| Formula | Symmetry | System | lab value | Theory | Remark | Result |
|---|---|---|---|---|---|---|
| ordered Ta$_{0.25}$Nb$_{0.75}$Co | I4mm | - | - | N12 | - | density of states within about 0.4 eV of the Fermi level 1.169 states/eV per atom |
| FrCdAs | P-6m2 | - | - | r2SCAN-L | - | density of states within about 0.4 eV of the Fermi level 0.131 states/eV per atom |
| Ag$_{2}$GeSTe$_{2}$ | Cmc2$_{1}$ | - | - | GGA-PBEsol | - | volume 27 Å³/atom |
| CaScCuSe$_{3}$ | P2$_{1}$/m | - | - | SG4 | doubtful | mean electron effective mass 0.50 m_e |
| CaTlSCl | - | two-dimensional (2D) nanosheet, double layer, interlayer rotation 180°, Tl at the S top site | - | HSE12s | doubtful | electron affinity 6.2 eV |
| silicon diselenide (SiSe$_{2}$) | I-42d | - | SiSe2 (Ibam): volume = 28.25 Å³/atom (diffraction) | LDA | - | volume 24 Å³/atom |
| Hf$_{3}$Zr$_{3}$Ru$_{4}$Ir$_{2}$ | Pmma | 2/2 superlattice | - | SevenNet-0 (machine-learned potential) | - | bulk modulus 189 GPa |
| Ti$_{2}$Co$_{4}$CuRh | P4/mmm | 1/1 superlattice | - | r²SCAN | doubtful | elastic constant C13 138.5 GPa; elastic constant C33 226.8 GPa; elastic constant C44 139.8 GPa; largest spin moment on one atom 1.371 μB; Poisson's ratio (Hill average) 0.285; longitudinal speed of sound in a polycrystal 6.045 km/s |
| NbCuNi | Pma2 | 2/2 superlattice | - | SevenNet-l3i5 (machine-learned potential) | - | bulk modulus 163 GPa |
| ordered W$_{0.5}$Mo$_{0.5}$Ru | P4/mmm | - | - | TM | - | calculated band gap 0.0 eV |
| Sr$_{3}$Pb$_{3}$Sn$_{2}$O$_{2}$ | R-3m | 2/2 superlattice | - | HISS | - | volume 26 Å³/atom |
| Nb$_{5}$RuSiGe | P-4m2 | 2/2 superlattice | - | GGA-PBEsol | - | bulk modulus 212 GPa |